{"compound": "TaMoS3Se", "space_group": "No. 156", "system": "neutral S monovacancy (site 2 of 3), 24-atom cell, from the pure elements", "method": "r²SCAN+rVV10", "remark": "doubtful: it includes the strain energy of another functional's geometry", "formation energy [eV]": 3.46}
{"compound": "ScSe (scandium monoselenide)", "system": "(110) surface slab, about 12 Å thick, with S for the outermost Se", "method": "PBEsol", "calculated band gap [eV]": 0.00}
{"compound": "InGa2ScN4", "space_group": "No. 156", "system": "(11-20) surface plane, 5.0 Å film", "method": "LDA", "remark": "doubtful: it includes the strain energy of another functional's geometry", "surface energy [J/m²]": 1.75}
{"compound": "CoTi", "system": "(110) surface slab, about 8 Å thick", "method": "LDA", "density of states within about 0.2 eV of the Fermi level [states/eV per atom]": 0.882}
{"compound": "TiSnSe4", "space_group": "P2/m", "method": "PBE+D3(BJ)", "mean spacing of the layers [Å]": 5.841}
{"compound": "ZrTiSi4", "space_group": "No. 38", "system": "(010) surface plane, 5.4 Å film", "method": "LDA", "density of states within about 0.2 eV of the Fermi level [states/eV per atom]": 0.807}
{"compound": "chalcopyrite AISe", "system": "(110) surface plane, 10.9 Å film", "method": "PBE", "ionization potential [eV]": 5.61}
{"compound": "B2NAs", "space_group": "P-4m2", "system": "neutral N vacancy, 32-atom cell", "method": "PBE", "remark": "doubtful: the moment doesn't fit the electron count, so bands are partly filled on this k-mesh", "net spin moment of the cell [μB]": 0.874, "largest spin moment on one atom [μB]": 0.080}
{"compound": "Bi2Se3 (bismuth triselenide)", "system": "Se-site Sb (3-fold site) in a sheet, 16.7% Sb", "method": "PBE+D4", "calculated gap between filled and empty levels [eV]": 0.000}
{"compound": "RbLuSe2", "space_group": "No. 166", "method": "PBE", "lattice constant a [Å]": 4.164, "lattice constant c [Å]": 23.93, "density [g/cm³]": 5.798, "mean distance to the nearest neighbour [Å]": 2.997, "shortest distance between two atoms [Å]": 2.850, "expt.": "a = 4.129, c = 23.614 Å (153 K, diffraction)"}
{"compound": "Al3Sb2P", "space_group": "No. 36", "system": "(100) surface plane, 12.5 Å film", "method": "HSE06", "electron affinity [eV]": 3.74}
{"compound": "NiAs-type SnCu", "method": "LDA", "lattice constant a [Å]": 4.076, "lattice constant c [Å]": 4.936, "expt.": "a = 4.198, c = 5.096 Å (NiAs type, 298 K)"}
{"compound": "Hf3C2N", "space_group": "C2/m", "system": "(100) surface, 6.8 Å film", "method": "PBEsol", "work function [eV]": 3.12}
{"compound": "InGaSe2", "space_group": "R3m", "system": "sheet, 1 layer", "method": "LDA", "remark": "doubtful", "ionization potential [eV]": 6.07}
{"compound": "L12 Ag3Au", "system": "(111) surface plane, 4.8 Å film", "method": "PW91", "remark": "doubtful", "density of states within about 0.2 eV of the Fermi level [states/eV per atom]": 0.262}
{"compound": "Zr5TiO6", "space_group": "No. 174", "method": "WC", "remark": "doubtful: it includes the strain energy of another functional's geometry", "energy of mixing from TiO and ZrO in the P-62m structure [meV/atom]": 21.48}
{"compound": "MgZn2Te3", "space_group": "Imm2", "system": "neutral Te vacancy (next to 2 Mg and 2 Zn), 30-atom cell, from the pure elements", "method": "LDA", "remark": "doubtful: it includes the strain energy of another functional's geometry", "formation energy [eV]": 3.46}
{"compound": "InAs (indium monoarsenide)", "system": "(110) surface slab, about 13 Å thick, with Sb for the outermost As", "method": "LDA", "ionization potential [eV]": 4.67}
{"compound": "Sb4Se3Te3", "space_group": "C2/m", "system": "(010) surface, 8.3 Å film", "method": "PET-OMAD-S (machine-learned potential)", "surface energy [J/m²]": 0.30}
{"compound": "FeNiAs4", "space_group": "No. 166", "system": "(11-20) surface plane, 8.2 Å film", "method": "rSCAN", "remark": "doubtful", "work function [eV]": 4.90}
{"compound": "ZrTi3O8", "space_group": "No. 8", "system": "neutral interstitial O, 48-atom cell", "method": "PBEsol0", "calculated widest gap near the Fermi level [eV]": 4.687, "calculated gap between filled and empty levels [eV]": 4.687}
{"compound": "Cr3S4", "space_group": "No. 12", "method": "PBEsol", "remark": "not the ground state", "net magnetic moment [μB per atom]": 1.00}
{"compound": "Al3N2As", "system": "(100) surface slab, about 10 Å thick (on the ordered crystal's own axes), with Sb for the outermost As", "method": "PBE", "calculated band gap [eV]": 1.34}
{"compound": "CaMnSi", "space_group": "P4/nmm", "system": "(100) surface, 7.9 Å film", "method": "PBE", "surface energy [J/m²]": 1.15}